| Crystal | Symmetry | System | Method | Average volume per atom [A^3/atom] | experiment |
|---|---|---|---|---|---|
| Pt7Te | Fm-3m | - | GGA-PBEsol | 15.8 | - |
| TiS2 | P42/mnm | at 2 GPa | GGA-PBEsol | 18.5 | TiS2 (C2/m) at ambient pressure: volume 39.12 Å³/atom (diffraction) |
| Al3AsIn3P5 | Cm | - | HISS | 23.0 | - |
| AcCuSeO6 | P312 | - | HSE | 12.9 | - |